With Boltzmann equation in r2SCAN+U, we obtain for Lu5Mo2O12 [C2] (temperature: 300) (remark: without scattering by spins) a mean lattice thermal conductivity in r2SCAN+U at 300 K of 4.38 W/(m K), a lattice thermal conductivity in its worst direction at 300 K by the Boltzmann equation in r2SCAN+U of 3.57 W/(m K) and a ratio of the best direction's lattice thermal conductivity to the worst's at 300 K by the Boltzmann equation in r2SCAN+U of 1.40.
Calculations on tetragonal Cu2BeO4 [I4_1/amd, No. 141] (temperature: 300) with Boltzmann equation in r2SCAN+U yield a mean lattice thermal conductivity in r2SCAN+U at 300 K of 38.7 W/(m K), a lattice thermal conductivity in its worst direction at 300 K by the Boltzmann equation in r2SCAN+U of 10.23 W/(m K), a ratio of the best direction's lattice thermal conductivity to the worst's at 300 K by the Boltzmann equation in r2SCAN+U of 5.17, a mean width of the phonons, as a share of their frequency, at 300 K by the Boltzmann equation in r2SCAN+U of 0.75 % and a share of the lattice thermal conductivity that is tunnelling between modes at 300 K by the Boltzmann equation in r2SCAN+U of 1.79 %.
Calculations on LiNi3AlO8 [R-3m] (temperature: 300) with Boltzmann equation in r2SCAN+U yield a mean lattice thermal conductivity in r2SCAN+U at 300 K of 32.9 W/(m K), a lattice thermal conductivity in its worst direction at 300 K by the Boltzmann equation in r2SCAN+U of 28.87 W/(m K), a ratio of the best direction's lattice thermal conductivity to the worst's at 300 K by the Boltzmann equation in r2SCAN+U of 1.21, a mean width of the phonons, as a share of their frequency, at 300 K by the Boltzmann equation in r2SCAN+U of 0.90 % and a share of the lattice thermal conductivity that is tunnelling between modes at 300 K by the Boltzmann equation in r2SCAN+U of 1.09 %.
With Boltzmann equation in r2SCAN+U, we obtain for MgMnAl2O6 [R3] (temperature: 300) (remark: without scattering by spins) a mean lattice thermal conductivity in r2SCAN+U at 300 K of 23.6 W/(m K), a lattice thermal conductivity in its worst direction at 300 K by the Boltzmann equation in r2SCAN+U of 22.19 W/(m K) and a ratio of the best direction's lattice thermal conductivity to the worst's at 300 K by the Boltzmann equation in r2SCAN+U of 1.19.
Experiment gives CuCrO2 (R-3m) a thermal conductivity of 5.5 W/(m K) (polycrystal, 300 K). With Boltzmann equation in r2SCAN+U, we obtain for delafossite CuCrO2 (temperature: 300) (remark: without scattering by spins) a mean lattice thermal conductivity in r2SCAN+U at 300 K of 67.0 W/(m K), a lattice thermal conductivity in its worst direction at 300 K by the Boltzmann equation in r2SCAN+U of 62.76 W/(m K) and a ratio of the best direction's lattice thermal conductivity to the worst's at 300 K by the Boltzmann equation in r2SCAN+U of 1.20.
With Boltzmann equation in r2SCAN+U, we obtain for monoclinic CuTaO3 [C2/m, No. 12] (temperature: 300) a mean lattice thermal conductivity in r2SCAN+U at 300 K of 2.96 W/(m K), a lattice thermal conductivity in its worst direction at 300 K by the Boltzmann equation in r2SCAN+U of 1.82 W/(m K), a ratio of the best direction's lattice thermal conductivity to the worst's at 300 K by the Boltzmann equation in r2SCAN+U of 2.55, a mean width of the phonons, as a share of their frequency, in r2SCAN+U at 300 K of 3.1 % and a share of the lattice thermal conductivity that is tunnelling between modes at 300 K by the Boltzmann equation in r2SCAN+U of 10.79 %.
With Boltzmann equation in r2SCAN+U, we obtain for tetragonal Cu2SiO4 [I4_1/amd, No. 141] (temperature: 300) (remark: without scattering by spins) a mean lattice thermal conductivity in r2SCAN+U at 300 K of 19.4 W/(m K), a lattice thermal conductivity in its worst direction at 300 K by the Boltzmann equation in r2SCAN+U of 5.83 W/(m K) and a ratio of the best direction's lattice thermal conductivity to the worst's at 300 K by the Boltzmann equation in r2SCAN+U of 4.49.
With Boltzmann equation in r2SCAN+U, we obtain for rhombohedral HgNiO2 [R-3m, No. 166] (temperature: 300) (remark: without scattering by spins) a mean lattice thermal conductivity in r2SCAN+U at 300 K of 21.4 W/(m K), a lattice thermal conductivity in its worst direction at 300 K by the Boltzmann equation in r2SCAN+U of 17.27 W/(m K) and a ratio of the best direction's lattice thermal conductivity to the worst's at 300 K by the Boltzmann equation in r2SCAN+U of 1.71.